Benchmark for SrSn2As2 (R-3m)

### Volume
| source | value | notes |
|---|---|---|
| PET-MAD-S 1.6 (machine-learned potential) | 28.17 Å³/atom | calculated |
| GGA-PBE | 28.75 Å³/atom | calculated |
| MACE-MPA-0 (machine-learned potential) | 28.43 Å³/atom | calculated |
| rev-vdW-DF2 | 28.08 Å³/atom | calculated |
| vdW-DF-cx | 27.33 Å³/atom | calculated |
| optB88-vdW | 29.81 Å³/atom | calculated |
| GGA-PBEsol | 27.12 Å³/atom | calculated |
| r²SCAN+rVV10 | 27.51 Å³/atom | calculated |
| HSE | 27.96 Å³/atom | calculated |
| revPBE+D3(BJ) | 26.78 Å³/atom | calculated |
| r²SCAN | 28.04 Å³/atom | calculated |
| lab | 27.27 Å³/atom | diffraction |

### Lattice constant c
| source | value | notes |
|---|---|---|
| GGA-PBEsol | 26.39 Å | calculated |
| r²SCAN | 26.97 Å | calculated |
| lab | 26.726 Å | diffraction |
| lab | 26.715 Å | 295 K, powder X-ray diffraction |

### Lattice constant a
| source | value | notes |
|---|---|---|
| GGA-PBEsol | 4.217 Å | calculated |
| r²SCAN | 4.242 Å | calculated |
| lab | 4.201 Å | 295 K, powder X-ray diffraction |
| lab | 4.204 Å | quoted from the structure determination of Asbrand et al. |